{"formula": "tetragonal KCd2InSe4", "sg": "I-42m", "xc": "DFT-PBEsol", "remark": "doubtful: it relaxed to a cell whose proportions differ from the given one's by over 8%", "cell volume per atom [Å³/atom]": 30.7}
{"formula": "tetragonal Ti3MoNi2", "sg": "P4/mmm", "xc": "r2SCAN+rVV10", "cell volume per atom [Å³/atom]": 14.0}
{"formula": "Ag2CdGeTe4", "sg": "I-42m", "xc": "r2SCAN+SOC", "cell volume per atom [Å³/atom]": 32.3}
{"formula": "orthorhombic Hf3ZrN4", "sg": "Cmmm", "xc": "MACE-MPA-0 (machine-learned potential)", "cell volume per atom [Å³/atom]": 11.8}
{"formula": "CaAg2SiS3Se", "sg": "P1", "xc": "r2SCAN+SOC", "cell volume per atom [Å³/atom]": 22.1}
{"formula": "cubic Cr3Al", "sg": "Pm-3n", "xc": "MACE-MPA-0 (machine-learned potential)", "cell volume per atom [Å³/atom]": 12.3}
{"formula": "cubic Rb2ScAgCl6", "sg": "Fm-3m", "xc": "hybrid DFT (HSE06)", "cell volume per atom [Å³/atom]": 28.5}
{"formula": "tetragonal BaMgZnGa2", "sg": "I-4m2", "xc": "PBEsol+D3(BJ)", "cell volume per atom [Å³/atom]": 21.9}
{"formula": "orthorhombic Cd3Hg2S4Te", "sg": "Imm2", "case": "at 4 gigapascals", "xc": "DFT (LDA)", "cell volume per atom [Å³/atom]": 24.7}
{"formula": "wurtzite AlN", "sg": "P63mc", "lab value": "volume = 10.43 Å³/atom (diffraction)", "xc": "DFT (r2SCAN)", "cell volume per atom [Å³/atom]": 10.4}
{"formula": "orthorhombic KGaH2", "sg": "Cmcm", "xc": "DFT-PBEsol", "cell volume per atom [Å³/atom]": 17.6}
{"formula": "Ge5Si", "sg": "I-4m2", "case": "-0.8% biaxial strain in the (001) plane", "xc": "Tersoff (force field)", "cell volume per atom [Å³/atom]": 21.9}